{"compound": "Mg2CuInS4", "space_group": "I-42m", "system": "(100) surface, 5.6 Å film", "method": "DFT-r2SCAN", "electron affinity [eV]": 3.73}
{"compound": "InSnSbTe4", "space_group": "R3m", "method": "rev-vdW-DF2", "calculated band gap [eV]": 0.00}
{"compound": "Cu2LiSi", "space_group": "Fm-3m", "method": "HSE12s", "density of states within about 0.2 eV of the Fermi level [states/eV per atom]": 0.183, "mean Fermi velocity [10⁵ m/s]": 12.97}
{"compound": "CoNi2Ir", "space_group": "P4/mmm", "method": "DFT-r2SCAN", "net moment [μB/atom]": 1.17}
{"compound": "Ag8Cu", "space_group": "P-1", "system": "(001) surface, 12.2 Å film", "method": "DFT-PBEsol", "work function [eV]": 4.28}
{"compound": "antifluorite Li2O", "system": "Re_Li defect, 2.5% Re", "method": "PBEsol0", "calculated widest gap near the Fermi level [eV]": 2.583, "calculated gap between filled and empty levels [eV]": 2.583, "net spin moment of the cell [μB]": 2, "largest spin moment on one atom [μB]": 0.981, "expt.": "undoped Li2O (Fm-3m): band gap 8.0 eV"}
{"compound": "Zn2CuP2O8", "space_group": "P-1", "system": "neutral V_O defect (site 3 of 4), 26-atom cell", "method": "DFT-HSE06", "remark": "doubtful", "calculated widest gap near the Fermi level [eV]": 2.326}
{"compound": "Bi4Mg4Na2KCs", "space_group": "I4mm", "method": "PET-MAD-S 1.6+D3(BJ) (machine-learned potential)", "shear modulus (Hill average) [GPa]": 10.92, "Young's modulus (Hill average) [GPa]": 26.80, "highest zone-centre vibration of the computed cell [cm⁻¹]": 287.2, "energy of mixing from KNaMg2Bi2 and CsNaMg2Bi2 in the P4mm structure [meV/atom]": 11.08, "Poisson's ratio (Hill average)": 0.228, "longitudinal speed of sound in a polycrystal [km/s]": 2.526}
{"compound": "Au6NiMg", "space_group": "P4/mmm", "system": "Cu_Ni defect, 1 in 4", "method": "HISS", "density of states within about 0.4 eV of the Fermi level [states/eV per atom]": 0.261}
{"compound": "1T-PtSe2", "space_group": "P-3m1", "method": "DFT (LDA)", "remark": "doubtful: it relaxed to a cell whose proportions differ from the given one's by over 8%", "density of states within about 0.4 eV of the Fermi level [states/eV per atom]": 0.290}
{"compound": "IrCuLaGe2", "space_group": "I-4m2", "system": "Co_Ir defect, 1 in 5", "method": "DFT-r2SCAN", "substitution energy [eV]": 0.41}
{"compound": "Al2MoTi", "space_group": "Imm2", "system": "(100)-oriented surface, 12.2 Å film", "method": "HSEsol", "calculated band gap [eV]": 0.00}